Computed values

At2 Zn1 in P6$_{3}$mc was studied in rev-vdW-DF2, where its mean atomic volume equals 35 Å3/atom.
CsCl-type CuSc was studied in LDA, where its mean atomic volume equals 16 Å3/atom. Experiment gives it a volume of 17.26 Å³/atom (diffraction).
Within SOGGA, Mn8CoNi3Al4 in P-43m (+1.6% uniaxial strain along [110]) (remark: doubtful) is found to have a calculated band gap of 0.0 eV.
Within PBEsol, Fe1 Mn1 Ni4 Pt2 in Pmm2 (biaxial ε$_{∥}$ = +0.8%, (001) plane) is found to have a density of electronic states g(E) within roughly 0.2 eV on either side of the Fermi level of 0.846 states/eV per atom, a DOS spin polarization near E$_{F}$ of -19.56 %, a maximum site-projected spin moment of 3.366 μ_B, a strain energy E$_{s}$ of 1.264 meV atom⁻¹ and a mean in-plane stress σ$_{∥}$ (positive = tensile) of 2.171 GPa.
SrNb2O6 in P-31m was studied in HSE06, where its calculated band gap equals 5.4 eV. In the lab, SrNb2O6 (P21/c) shows a band gap of 4.18 eV (powder, UV-vis diffuse reflectance absorption edge).
Cu1 Ru1 Ti6 in I4/mmm was studied in PET-MAD-S 1.6 (machine-learned potential), where its mean atomic volume equals 16 Å3/atom.
Within MACE-MPA-0 (machine-learned potential), WIr2Co in I4/mmm is found to have a Debye temperature from elastic constants of 428.3 K.
Within PBEsol+D3, Ge3 S4 Te2 in P3m1 is found to have a density of electronic states g(E) within roughly 0.2 eV on either side of the Fermi level of 0.484 states/eV per atom.